DFT results

## TiNbMo4 (P-3m1, trigonal)
DFT-PBEsol results
remark: without LO-TO splitting
top optical phonon: 307 cm⁻¹

## Mn2Fe2Ni (I4mm), +0.5% uniaxial strain along [001]
MEAM (force field) results
remark: without LO-TO splitting
top optical phonon: 250 cm⁻¹

## S (Cmme)
rVV10 results
remark: doubtful: it relaxed to a cell whose proportions differ from the given one's by over 8%; without LO-TO splitting
top optical phonon: 700 cm⁻¹
lab value: S (Fddd): highest zone-centre phonon = 477 cm⁻¹ (the highest of the modes with A_g symmetry, below 20 K, by vibrational spectroscopy)

## Cu3AlS4 (I-42m, tetragonal)
DFT (r2SCAN) results
remark: without LO-TO splitting
top optical phonon: 429 cm⁻¹

## Ca3W2N6 (I4/mmm), -3.6% biaxial strain in the (001) plane
DFT (r2SCAN) results
remark: without LO-TO splitting
top optical phonon: 911 cm⁻¹

## RuPSe (P21/c), +2.25% biaxial strain in the (001) plane, other dimensions held
PET-OMat-S (machine-learned potential) results
remark: without LO-TO splitting
top optical phonon: 347 cm⁻¹

## CuAl2AsSe2 (I-4m2, tetragonal)
DFT-PBEsol results
remark: without LO-TO splitting
top optical phonon: 397 cm⁻¹

## PbGe4C (P3m1, trigonal)
DFT (LDA) results
remark: without LO-TO splitting
top optical phonon: 634 cm⁻¹

## Pt5S3Se5Te2 (P3m1)
r2SCAN+D3(BJ) results
remark: without LO-TO splitting
top optical phonon: 312 cm⁻¹

## strontium plumbate (R-3, rhombohedral)
DFT-PBEsol results
remark: without LO-TO splitting
top optical phonon: 529 cm⁻¹

## Mg2Bi2O7 (C2/m, monoclinic), using the Mg2V2O7 cell parameters
DFT (r2SCAN) results
remark: without LO-TO splitting
top optical phonon: 1014 cm⁻¹

## C11b Ti2Pd, -0.75% (110) biaxial strain
PET-MAD-S 1.6 (machine-learned potential) results
remark: without LO-TO splitting
top optical phonon: 318 cm⁻¹

## beta-copper gallium oxide
DFT (r2SCAN) results
remark: without LO-TO splitting
top optical phonon: 714 cm⁻¹
lab value: CuGaO2 (rhombohedral delafossite, R-3m): highest zone-centre phonon = 729 cm⁻¹ (Raman spectroscopy)

## Sn5Se4Te (R-3m, rhombohedral)
DFT-PBEsol results
remark: without LO-TO splitting
top optical phonon: 151 cm⁻¹

## Ta3W2V (P4/mmm, tetragonal)
HSE03 results
remark: without LO-TO splitting
top optical phonon: 229 cm⁻¹

## YZnNiGe2 (I-4m2)
SevenNet-0 (machine-learned potential) results
remark: without LO-TO splitting
top optical phonon: 218 cm⁻¹

## Y3PdAg2 (P4/mmm, tetragonal), using the Y3PdZn2 cell parameters
DFT-PBEsol results
remark: without LO-TO splitting
top optical phonon: 176 cm⁻¹

## HfGe3O8 (P2/m, monoclinic)
DFT-PBEsol results
remark: without LO-TO splitting
top optical phonon: 809 cm⁻¹

## AlBAs2 (P-4m2), -1.5% biaxial strain in the (001) plane
DFT (r2SCAN) results
remark: without LO-TO splitting
top optical phonon: 644 cm⁻¹

## Cs2KOI (P4/mmm, tetragonal)
SevenNet-l3i5 (machine-learned potential) results
remark: without LO-TO splitting
top optical phonon: 192 cm⁻¹

## Mg2Pb3S5 (R-3m, rhombohedral), -1% [1-100] uniaxial strain
MACE-MPA-0 (machine-learned potential) results
remark: without LO-TO splitting
top optical phonon: 330 cm⁻¹

## ScGaAl2N4 (P4mm, tetragonal)
DFT-PBEsol results
remark: without LO-TO splitting
top optical phonon: 742 cm⁻¹

## NbCo5 (Cmmm, orthorhombic), using the NbIr5 cell parameters
DFT-PBEsol results
remark: without LO-TO splitting
top optical phonon: 161 cm⁻¹

## Bi3S3O2 (I4/mmm, tetragonal), +3% [100] uniaxial strain
rVV10 results
remark: without LO-TO splitting
top optical phonon: 487 cm⁻¹